First-principles data

| formula | symmetry | case | theory | remark | electron affinity χ [eV] | expt. |
|---|---|---|---|---|---|---|
| GaAs(110) slab | - | 8.0 Å thick film | rev-vdW-DF2 | - | 4.2 | electron affinity 4.07 eV (single crystal, (110) face, photoelectric threshold minus gap) |
| La2SSe2 | P-6m2 | (11-20) surface, 9.3 Å film | PBEsol | - | 2.7 | - |
| BN | P-6m2 | atomically thin sheet, 3 monolayers | r2SCAN+rVV10 | - | 1.0 | BN (cubic, F-43m): electron affinity -0.3 eV |
| MgSiO<sub>3</sub>(11-20) slab | R3c | 4.9 Å thick film | LDA | - | 3.5 | - |
| MgSn<sub>2</sub>Br<sub>6</sub>(10-10) slab | P-31m | 18.2 Å thick film | HSE06@PBE | - | 3.6 | - |
| Sc2InN3 | P-3m1 | (10-10) surface, 11.3 Å film | PBE | - | 3.4 | - |
| Cd<sub>2</sub>Be<sub>2</sub>S<sub>3</sub>Te(11-20) slab | P3m1 | 5.9 Å thick film | PBE | - | 3.7 | - |
| Al<sub>3</sub>As<sub>2</sub>Sb(100) slab | Imm2 | 8.3 Å thick film | rSCAN | - | 4.2 | - |
| Ta<sub>2</sub>O<sub>5</sub>(010) slab | Cmmm | 13.0 Å thick film | vdW-DF-cx | - | 4.6 | Ta2O5 (phase not stated): electron affinity 3.3 eV |
| SnS<sub>2</sub>(001) slab | Fd-3m | 13.2 Å thick film | PBE | - | 5.2 | SnS2 (2H polytype, hexagonal layered, P-3m1): electron affinity 4.16 eV (single crystal, (001) face, 300 K, IPES and XPS secondary electron cut-off) |
| In<sub>2</sub>S<sub>3</sub>(11-20) slab | R-3 | 12.9 Å thick film | r2SCAN | - | 5.3 | - |
| BAlN<sub>2</sub>(11-20) slab | P3m1 | 7.1 Å thick film | PBEsol | - | 2.6 | - |
| Ga2O3 | - | (100) film, about 12 Å thick | LDA | - | 5.2 | - |
| layered hexagonal AlN(10-10) slab | - | 14.3 Å thick film | revPBE+D3 | - | 2.6 | AlN (P63mc): electron affinity 1.9 eV |
| Th2S3-type Ti<sub>2</sub>O<sub>3</sub>(100) slab | Pnma | 3.9 Å thick film | PBEsol | - | 4.1 | - |
| Si3Ge2Sn | P3m1 | (11-20) surface, 8.1 Å film, hydrogen-capped | HSE03 | - | 3.2 | - |
| WMoSe<sub>3</sub>S | - | atomically thin sheet | HSE06 | doubtful | 3.6 | - |
| HCdOCl(11-20) slab | P6<sub>3</sub>mc | 7.3 Å thick film | r2SCAN | - | 3.8 | - |
| MgCdSSe(11-20) slab | P3m1 | 6.3 Å thick film | r2SCAN | - | 3.5 | - |
| In4GaP2As3 | Imm2 | (100) surface, 8.5 Å film | PBE | - | 4.1 | - |
| Li<sub>5</sub>NCl<sub>2</sub>(11-20) slab | R-3m | 7.2 Å thick film | r2SCAN | - | 1.5 | - |
| BiSb<sub>3</sub>S<sub>2</sub>Te<sub>4</sub>(010) slab | Cm | 6.3 Å thick film | HSE03 | doubtful: the cells may differ in a second way, such as a distortion that only some of them made, so their differences needn't come from the stated change | 4.4 | - |
| Al5P2As2Sb | Imm2 | (010) surface, 4.0 Å film | HSE06 | - | 3.3 | - |
| Cd<sub>3</sub>Se<sub>2</sub>Te(11-20) slab | P3m1 | 8.8 Å thick film | TPSS | - | 4.0 | - |